Within DFT (r2SCAN), Al₂CoPt (P1) is found to have a total magnetic moment per atom of 0.3 μ_B/atom. Al₂CoNi₃ (P4mm) was studied in optB88-vdW, where its total magnetic moment per atom equals 0.1 μ_B/atom. FeIrMoPb (R3m) (lattice parameters set to MoFeIrGe values) was studied in DFT (PBEsol), where its total magnetic moment per atom equals 0.0 μ_B/atom. Within TPSS, Cl₆CsRe (R3̄m) is found to have a total magnetic moment per atom of 0.2 μ_B/atom. Within DFT (PBEsol), Br₁₀Cl₂Cs₃Ir₂Rb (Pmm2) (under an applied pressure of 2 GPa) (remark: doubtful: the smearing may have much effect on the result) is found to have a total magnetic moment per atom of 0.1 μ_B/atom. Au₄Cr₃Pt (P2/m) (uniaxially strained by -1.2% along [100]) was studied in hybrid DFT (HSE06), where its total magnetic moment per atom equals 0.0 μ_B/atom. CoFeMnPt (Imm2) (uniaxially strained by -3.6% along [100]) was studied in BEEF-vdW, where its total magnetic moment per atom equals 0.0 μ_B/atom. tetrataenite (FeNi) (uniaxially strained by -1.2% along [001]) was studied in r2SCAN-L, where its total magnetic moment per atom equals 1.6 μ_B/atom. In experiments on unstrained Fe0.5Ni0.5 (alloy, Fm-3m), the saturation moment per atom is 1.69 μB (experimental value quoted from Swartzendruber et al.). Within r2SCAN+D3(BJ), Pt₂Se₅Te₃V₂ (P3m1) (collinear AFM, moments changing sign from one (0001) plane to the next) is found to have a total magnetic moment per atom of 0.0 μ_B/atom. Zr2PdMn3Al2 (P3m1) (+0.8% biaxial strain in the (10-10) plane) was studied in DFT (r2SCAN), where its total magnetic moment per atom equals 1.3 μ_B/atom. Within DFT (r2SCAN), MnPt₇ (I4/mmm) (uniaxially strained by +1.5% along [001]) is found to have a total magnetic moment per atom of 0.0 μ_B/atom. C₂Mn₄PtTa (Immm) was studied in optB88-vdW, where its total magnetic moment per atom equals 0.2 μ_B/atom. FeSe₂Tl₂ (Ibam) was studied in hybrid DFT (HSE06) (remark: not the ground state), where its total magnetic moment per atom equals 0.8 μ_B/atom. Within DFT (LDA), Br₂FeH₄O₂ (C2/m) (↑↑↓↓ spin order) is found to have a total magnetic moment per atom of 0.0 μ_B/atom. Within DFT (r2SCAN), CuMn₃ (Pmmn) (uniaxially strained by -1.5% along [001]) (remark: doubtful) is found to have a total magnetic moment per atom of 0.8 μ_B/atom. FeO₆RuSr (P312) was studied in rev-vdW-DF2 (remark: doubtful: the run may have ended in a false, metastable or unconverged electronic or spin state), where its total magnetic moment per atom equals 0.0 μ_B/atom. Within DFT (r2SCAN), SrFeBi2O6 (R3) (+1% uniaxial strain along [0001]) is found to have a total magnetic moment per atom of 0.4 μ_B/atom. Within DFT (LDA), murdochite-type Mg₆MnO₈ (uniaxially strained by +0.5% along [001]) is found to have a total magnetic moment per atom of 0.2 μ_B/atom. AlGaIr₄Mn₂ (P4/mmm) was studied in DFT (r2SCAN), where its total magnetic moment per atom equals 1.0 μ_B/atom. Fe₈MgTa₃ (R3m) was studied in DFT (r2SCAN), where its total magnetic moment per atom equals 1.3 μ_B/atom. Within DFT (r2SCAN), CrRh₃ (Pm3̄m) ((001) plane strained biaxially by -1%) is found to have a total magnetic moment per atom of 0.4 μ_B/atom. Within hybrid DFT (HSE06), CaFe₃O₄ (Pm3̄m) (120° spin structure) is found to have a total magnetic moment per atom of 0.0 μ_B/atom. Within v2-sregTM, Au₂FeN₂Ni₅ (I4/mmm) is found to have a total magnetic moment per atom of 0.4 μ_B/atom. MnFe2Ni (P4/mmm) was studied in DFT (LDA) (remark: doubtful), where its total magnetic moment per atom equals 0.6 μ_B/atom.